| Crystal | Symmetry | Case | Method | Remark | Result | lab value |
|---|---|---|---|---|---|---|
| Zn4TeSe3 | P-43m, no. 215 | - | r2SCAN | - | hole mass (harmonic mean over directions) 0.258 m_e | - |
| Ca4ZnO5 | I4/mmm, no. 139 | +1.6% uniaxial strain along [001], other dimensions held | PBE | doubtful | hole mass (harmonic mean over directions) 1.107 m_e | - |
| BaSrHf2O6 | P4/mmm | +1% biaxial strain in the (001) plane | revTPSS | doubtful | hole mass (harmonic mean over directions) 1.218 m_e | - |
| Hf3ZrO8 | Pmm2 | -1.6% biaxial strain in the (100) plane | PBEsol | doubtful | hole mass (harmonic mean over directions) 1.462 m_e | - |
| wurtzite CdTe | P63mc, no. 186 | - | PBEsol | - | hole mass (harmonic mean over directions) 0.143 m_e | CdTe (zincblende, F-43m): hole mass = 0.63 m_e (300 K) |
| HfO2 | Pca21 | +1.5% biaxial strain in the (001) plane, other dimensions held | PBE | - | hole mass (harmonic mean over directions) 1.918 m_e; energy relative to the unstrained cell 6.735 meV/atom; mean in-plane stress, positive in tension 6.375 GPa | - |
| Rb3HI2 | P4/mmm, no. 123 | - | r²SCAN+D3(BJ) | doubtful | hole mass (harmonic mean over directions) 3.436 m_e | - |
| LuPb2TaO6 | R3, no. 146 | - | PBE | - | hole mass (harmonic mean over directions) 1.119 m_e | - |
| PbSrSn2O6 | Pmm2, no. 25 | - | r2SCAN | doubtful | hole mass (harmonic mean over directions) 1.622 m_e | - |
| gamma-InSe | R3m, no. 160 | -0.5% biaxial strain in the (0001) plane | PBE+D3(BJ) | - | hole mass (harmonic mean over directions) 0.122 m_e; energy relative to the unstrained cell 0.338 meV/atom; mean in-plane stress, positive in tension -0.371 GPa | unstrained InSe (3-layer polytype, R3m): hole mass = 0.73 m_e (in the basal plane, photoluminescence of acceptor levels) |
| CsGeI2Br | P4/mmm, no. 123 | - | PBEsol | doubtful: the gap is so narrow that the bands may be inverted | hole mass (harmonic mean over directions) 0.033 m_e | - |
| BaSrZr2O6 | Amm2, no. 38 | +1% biaxial strain in the (001) plane, other dimensions held | PBEsol | doubtful | hole mass (harmonic mean over directions) 1.287 m_e | - |
| AlBNAs | P-6m2, no. 187 | - | LDA | - | hole mass (harmonic mean over directions) 0.147 m_e | - |
| LiBiTeO6 | Imma, no. 74 | - | r2SCAN | - | hole mass (harmonic mean over directions) 3.177 m_e | - |
| RbLaSn2O6 | P4/mmm, no. 123 | - | PBE | doubtful | hole mass (harmonic mean over directions) 1.998 m_e | - |
| CsRbO | F-43m, no. 216 | -0.5% biaxial strain in the (001) plane | PBE | doubtful | hole mass (harmonic mean over directions) 2.387 m_e | - |
| MgCdZn4O6 | Cm, no. 8 | - | mBJ | - | hole mass (harmonic mean over directions) 1.155 m_e | - |
| In2AlP3 | P3m1, no. 156 | - | PBEsol | - | hole mass (harmonic mean over directions) 0.204 m_e; shear modulus (Hill average) 35.83 GPa; Young's modulus (Hill average) 92.28 GPa; elastic constant C11 127.0 GPa; elastic constant C12 48.50 GPa | - |
| MoSeTe | R3m, no. 160 | - | rev-vdW-DF2 | - | hole mass (harmonic mean over directions) 1.043 m_e; shear modulus (Hill average) 29.91 GPa; Young's modulus (Hill average) 73.43 GPa; elastic constant C11 145.9 GPa; elastic constant C12 37.69 GPa | - |
| double perovskite Ba2CaTeO6 | - | at 6 GPa | PBEsol | doubtful | hole mass (harmonic mean over directions) 1.387 m_e | - |
| Al3PAsSb | P3m1, no. 156 | - | PBE+D3 | - | hole mass (harmonic mean over directions) 0.249 m_e | - |
| Sc3BN4 | Pm, no. 6 | at 6 GPa | RPBE | - | hole mass (harmonic mean over directions) 1.014 m_e | - |
| Al3BN4 | P-43m, no. 215 | +3.6% biaxial strain in the (001) plane | r2SCAN | - | hole mass (harmonic mean over directions) 0.748 m_e; energy relative to the unstrained cell 25.85 meV/atom; mean in-plane stress, positive in tension 11.95 GPa | - |
| SnGeSi2O8 | Pmmm, no. 47 | - | r2SCAN | - | hole mass (harmonic mean over directions) 1.497 m_e | - |